Simulation summary

1. tetragonal VMnPd$_{6}$ (space group P4/mmm, No. 123), at p = 10 GPa: SevenNet-l3i5 (machine-learned potential) volume per atom 14.2 Å^3/atom
2. triclinic ordered TiSe$_{1.5}$Te$_{0.25}$S$_{0.25}$ (space group P1, No. 1): HSE06+D3(BJ) volume per atom 20.6 Å^3/atom
3. orthorhombic CuNi$_{2}$AuIn$_{2}$ (space group Cmmm, No. 65): PET-OMat-S (machine-learned potential) volume per atom 17.7 Å^3/atom
4. rhombohedral Ca$_{3}$Cu$_{7}$MgZn (space group R$\bar{3}$m, No. 166), R$\bar{3}$m configuration, 0% heteroatomic pairs: PBEsol volume per atom 16.5 Å^3/atom
5. cubic Sr$_{3}$SnSe (space group Pm$\bar{3}$m, No. 221): AM05 volume per atom 38.3 Å^3/atom
6. LaRuC2 (space group Cmcm): MACE-MPA-0 (machine-learned potential) volume per atom 14.5 Å^3/atom
7. C2N2 (space group Pbca), at 2 GPa: HSE06+D3 volume per atom 14.5 Å^3/atom
8. PbNi2Cl6 (space group P-31m): PBEsol volume per atom 22.4 Å^3/atom
9. cubic Ca$_{2}$C (space group Fm$\bar{3}$m, No. 225): vdW-DF-cx volume per atom 20.2 Å^3/atom
10. TaTcIrAl (space group P4/nmm): MS1 volume per atom 14.7 Å^3/atom
11. orthorhombic Sc$_{2}$TaCo (space group Imm2, No. 44), -1% isotropic strain within the (010) plane: PBEsol volume per atom 17.3 Å^3/atom
12. orthorhombic Pb$_{3}$ZnSe$_{2}$Te$_{2}$ (space group Pmm2, No. 25): r2SCAN (remark: doubtful: two programs disagree under PBEsol) volume per atom 31.2 Å^3/atom
13. trigonal KCdBiBr$_{6}$ (space group P312, No. 149): WC volume per atom 34.1 Å^3/atom
14. cubic HfRu$_{3}$C (space group Pm$\bar{3}$m, No. 221), +1.6% isotropic strain within the (110) plane: SevenNet-l3i5 (machine-learned potential) volume per atom 13.8 Å^3/atom
15. orthorhombic ordered Cs$_{0.5}$K$_{0.5}$NaTe (space group Pmma, No. 51): MACE-MPA-0 (machine-learned potential) volume per atom 38.3 Å^3/atom
16. MnNi5Ga4 (space group P4/mmm), at 10 GPa: SOGGA volume per atom 11.2 Å^3/atom
17. orthorhombic ordered In$_{2.5}$Ga$_{0.5}$N$_{2}$Sb (space group Pmm2, No. 25): PET-MAD-S 1.6 (machine-learned potential) volume per atom 20.1 Å^3/atom
18. orthorhombic Nb$_{3}$P$_{4}$ (space group Immm, No. 71): PET-MAD-S 1.6 (machine-learned potential) (remark: doubtful: it relaxed to a cell whose proportions differ from the given one's by over 8%) volume per atom 15.2 Å^3/atom
19. tetragonal Pd$_{12}$AuSn$_{3}$ (space group P4/mmm, No. 123), uniaxially strained by -1% along [001]: SOGGA volume per atom 15.3 Å^3/atom
20. orthorhombic ordered Sn$_{0.25}$Ge$_{0.75}$S (space group Pmmm, No. 47): PBEsol volume per atom 20.2 Å^3/atom
21. monoclinic Cu$_{2}$CaSiSSe$_{3}$ (space group Cm, No. 8): r2SCAN volume per atom 22.0 Å^3/atom
22. tetragonal Ti$_{4}$CoGa$_{3}$ (space group P4/mmm, No. 123): PBEsol volume per atom 14.5 Å^3/atom
23. cubic MoCl$_{3}$ (space group Pm$\bar{3}$m, No. 221): SCAN volume per atom 27.0 Å^3/atom; vs measured: MoCl3 (C2/c): volume = 22.32 Å³/atom (diffraction)
24. cubic Cr$_{6}$AlP (space group Pm$\bar{3}$, No. 200): vdW-DF-cx volume per atom 11.4 Å^3/atom